1. LiRuF6 (P312), +3% biaxial strain in the (11-20) plane, other dimensions held: BLYP largest spin moment on one atom 2.060 μB
2. ZrTiW (Imma, No. 74): PBEsol lowest optical phonon at the zone centre (negative if imaginary) 104.0 cm⁻¹, electron-phonon coupling constant λ 0.637, electrons' mean free path at 300 K 2.057 nm
3. YZn₃Ru₂ (Cmmm, No. 65): r2SCAN energy of formation -0.25 eV/atom
4. Sc₂InAlN₄ (P4mm, No. 99), +2.25% biaxial strain in the (001) plane: LDA calculated smallest direct gap 0.372 eV
5. CaNi₃Al₂ (P6/mmm, No. 191): SevenNet-l3i5 (machine-learned potential) volume 15.2 Å³/atom
6. CrMn₂Pd (Fm3̄m, No. 225): r2SCAN density 7.165 g/cm³, mean distance to the nearest neighbour 2.723 Å, lattice constant a 6.289 Å, mean distance from the Pd site to its 8 nearest neighbours 2.723 Å
7. Cr₃PtN (Pm3̄m, No. 221): revTPSS (remark: not the ground state; doubtful) volume 11.0 Å³/atom
8. TlLiCd₃O₄ (Cm, No. 8): r2SCAN lattice constant a 11.99 Å, lattice constant b 3.641 Å, lattice constant c 8.602 Å, density 7.439 g/cm³, mean distance to the nearest neighbour 2.139 Å, β of the conventional cell 133.3 °
9. Al5P2AsN2 (I-4m2): PBEsol mean electron mass 0.35 m_e
10. RhNiSi₄ (R3̄m, No. 166): OFR2 density of states within about 0.2 eV of the Fermi level 0.180 states/eV per atom
11. Cd4Zn2SeS3Te2 (C2), -1.5% biaxial strain in the (001) plane: r2SCAN (remark: without LO-TO splitting) top optical phonon 291 cm-1
12. KRbNaInF₆ (F4̄3m, No. 216): TM energy of formation -2.85 eV/atom
13. YMn₂Ga₂C (P4/mmm, No. 123), -3% uniaxial strain along [100]: MACE-MPA-0 (machine-learned potential) energy relative to the unstrained cell 8.760 meV/atom, uniaxial stress, positive in tension -6.461 GPa
14. CdZn₂STe₂ (I4̄m2, No. 119), +1.5% uniaxial strain along [001]: r2SCAN (remark: without LO-TO splitting) top optical phonon 258 cm-1
15. Sr₂CdO₃ (Immm, No. 71): MACE-MPA-0 (machine-learned potential) lowest optical phonon at the zone centre (negative if imaginary) 88.40 cm⁻¹
16. TiGa3N4 (Pm-3m): r2SCAN density 6.713 g/cm³, mean distance to the nearest neighbour 2.131 Å, lattice constant a 4.262 Å, mean distance from Ga to its 6 nearest neighbours 2.131 Å, mean distance from Ti to its 6 nearest neighbours 2.131 Å
17. HfRhPdSn (F-43m): r2SCAN density of states within about 0.2 eV of the Fermi level 0.541 states/eV per atom, mean Fermi velocity 4.259 10⁵ m/s, Drude plasma energy (mean over directions) 3.886 eV, resistivity times mean free path, ρλ (mean over directions) 14.55 10⁻¹⁶ Ω m²
18. AlB2-type zirconium boride, -0.8% uniaxial strain along [1-100]: r2SCAN volume 10.2 Å³/atom; vs observed: unstrained ZrB2 (P6/mmm): volume 10.18 Å³/atom (diffraction)
19. ZrTiSb (P4/nmm, No. 129): LDA density of states within about 0.2 eV of the Fermi level 0.640 states/eV per atom
20. NaInSTe (Cc): PET-MAD-S 1.6+D3(BJ) (machine-learned potential) energy of formation -0.94 eV/atom
21. potassium metaniobate (KNbO₃) (R3̄, No. 148): r2SCAN+D3(BJ) volume 15.0 Å³/atom; vs observed: KNbO3 (P4mm): volume 12.98 Å³/atom (diffraction)
22. Nb₂Ge (P6̄2m, No. 189): PET-OMAD-S (machine-learned potential) (remark: without LO-TO splitting) top optical phonon 305 cm-1
23. In3Pb (Pm-3m): PET-OMat-S (machine-learned potential) elastic constant C11 27.95 GPa, elastic constant C12 35.25 GPa, elastic constant C44 0.21 GPa
24. indium(II) sulfide (InS) (Cmcm, No. 63): HSE12 calculated band gap 0.00 eV; vs observed: InS (Pnnm): band gap 1.9 eV (single crystal, 300 K, optical measurements)
25. VMo2AlC2 (P63/mmc): r2SCAN resistivity from phonons at 300 K (in the basal plane) 24.58 μΩ cm, resistivity from phonons at 300 K (along c) 89.77 μΩ cm, electron-phonon coupling constant λ 0.584, electrons' mean free path at 300 K 3.640 nm
26. Ag₂NaTa₃O₉ (P3̄m1, No. 164): MACE-MPA-0+D3(BJ) (machine-learned potential) energy of formation -2.38 eV/atom
27. ScGeTe3 (P-31m), on the lattice of ScSiTe3: rVV10 lowest optical phonon at the zone centre (negative if imaginary) 54.80 cm⁻¹
28. RuPt (Pmma, No. 51): r2SCAN density of states within about 0.4 eV of the Fermi level 1.448 states/eV per atom, highest zone-centre vibration of the computed cell 208.3 cm⁻¹
29. Hf₂Zr₂O (P3̄m1, No. 164): HSE06 energy of formation -1.00 eV/atom
30. Al₅Si (P6̄2m, No. 189): revTPSS density of states within about 0.2 eV of the Fermi level 0.449 states/eV per atom
31. Nb₃Au (Pm3̄n, No. 223): WC density of states within about 0.4 eV of the Fermi level 1.179 states/eV per atom
32. CaAg2GeSi (I4mm): r2SCAN+D3(BJ)-ATM energy of formation -0.32 eV/atom